Calculated properties

Task: estimate the LDA result for ScAlN2 (space group P4/mmm) (-0.8% biaxial strain in the (110) plane) (remark: without LO-TO splitting).
Answer: highest Γ-point phonon frequency 673 cm^-1

Q: What does SevenNet-0 (machine-learned potential) give for LuFe2Pb2 (space group I4/mmm) (remark: doubtful: it relaxed to a cell whose proportions differ from the given one's by over 8%; without LO-TO splitting)?
A: The highest Γ-point phonon frequency is 229 cm^-1.

Task: estimate the PET-OMAD-S+D3(BJ) (machine-learned potential) result for HfPtS4 (space group P2/m) (+2% (100) biaxial strain, out-of-plane dimension fixed) (remark: without LO-TO splitting).
Answer: highest Γ-point phonon frequency 337 cm^-1

Task: estimate the PBE result for PdTe2 (space group Pa-3) (remark: without LO-TO splitting).
Answer: highest Γ-point phonon frequency 149 cm^-1

Q: What does PBE+D3(BJ) give for ZnSnN2 (space group R-3m) (using the ZnGeN2 cell parameters) (remark: without LO-TO splitting)?
A: The highest Γ-point phonon frequency is 670 cm^-1.

Q: What does PBEsol give for Tl2BiSbTe4 (space group C2/m) (remark: without LO-TO splitting)?
A: The highest Γ-point phonon frequency is 129 cm^-1.

Task: estimate the PET-OMat-S (machine-learned potential) result for CoCu3AgCd3 (space group P4mm) (remark: not the ground state; without LO-TO splitting).
Answer: highest Γ-point phonon frequency 198 cm^-1

Task: estimate the PET-OMAD-S (machine-learned potential) result for Ag2Cd (space group I4/mmm) (+1.5% (001) biaxial strain, out-of-plane dimension fixed) (remark: without LO-TO splitting).
Answer: highest Γ-point phonon frequency 128 cm^-1

Task: estimate the SevenNet-l3i5 (machine-learned potential) result for CuInS2 (space group R-3m) (remark: without LO-TO splitting).
Answer: highest Γ-point phonon frequency 240 cm^-1
In the lab, CuInS2 (I-42d) shows a highest zone-centre phonon of 328 cm⁻¹ (infrared spectroscopy).

Task: estimate the PET-OMat-S (machine-learned potential) result for Cs2BaZrS4 (space group P-3m1) (remark: without LO-TO splitting).
Answer: highest Γ-point phonon frequency 255 cm^-1

Q: What does PET-OMAD-S (machine-learned potential) give for PbHgSTe (space group Pmm2) (remark: without LO-TO splitting)?
A: The highest Γ-point phonon frequency is 239 cm^-1.

Q: What does rev-vdW-DF2 give for NaCl-type LaSe (at 6 GPa) (remark: without LO-TO splitting)?
A: The highest Γ-point phonon frequency is 206 cm^-1.

Q: What does PBE give for a 2D sheet of Bi2Te2Se (remark: without LO-TO splitting)?
A: The highest Γ-point phonon frequency is 152 cm^-1.

Q: What does PBEsol give for ZnTe (space group P6422) (biaxial ε∥ = +1.5%, (0001) plane) (remark: without LO-TO splitting)?
A: The highest Γ-point phonon frequency is 199 cm^-1.
In experiments on unstrained ZnTe (zinc blende, F-43m), the highest zone-centre phonon is 177 cm⁻¹ (single crystal, 300 K, off-resonance Raman).

Q: What does GFN1-xTB (tight binding) give for ordered Si0.25Ge0.75 (space group P-6m2) (uniaxially strained by +2% along [1-100]) (remark: without LO-TO splitting)?
A: The highest Γ-point phonon frequency is 366 cm^-1.

Q: What does PET-OMAD-S (machine-learned potential) give for MgInGe (space group F-43m) (remark: without LO-TO splitting)?
A: The highest Γ-point phonon frequency is 173 cm^-1.

Task: estimate the PET-OMat-S (machine-learned potential) result for Ba2SnTiO6 (space group P4/mmm) (+4.5% (001) biaxial strain, out-of-plane dimension fixed) (remark: without LO-TO splitting).
Answer: highest Γ-point phonon frequency 607 cm^-1

Task: estimate the vdW-DF-cx result for LaFeSi (space group P4/nmm) (uniaxially strained by -4.5% along [001]) (remark: without LO-TO splitting).
Answer: highest Γ-point phonon frequency 380 cm^-1

Q: What does LDA give for MgZnO2 (space group R-3m) (remark: without LO-TO splitting)?
A: The highest Γ-point phonon frequency is 553 cm^-1.

Task: estimate the GFN1-xTB (tight binding) result for ordered Sn0.25Ge0.375Si0.375 (space group P3m1) (at 2 GPa) (remark: without LO-TO splitting).
Answer: highest Γ-point phonon frequency 444 cm^-1

Task: estimate the PBE result for In3P2As (space group I-4m2) (remark: without LO-TO splitting).
Answer: highest Γ-point phonon frequency 304 cm^-1

Task: estimate the GFN1-xTB (tight binding) result for Ge5Si7 (space group Cm) (remark: without LO-TO splitting).
Answer: highest Γ-point phonon frequency 431 cm^-1

Q: What does PET-OMat-S (machine-learned potential) give for ordered Mg0.5Zn2.5P2 (space group P-42m) (remark: without LO-TO splitting)?
A: The highest Γ-point phonon frequency is 326 cm^-1.

Q: What does SevenNet-0 (machine-learned potential) give for λ-LaBO3 (at 1.5 GPa) (remark: without LO-TO splitting)?
A: The highest Γ-point phonon frequency is 1328 cm^-1.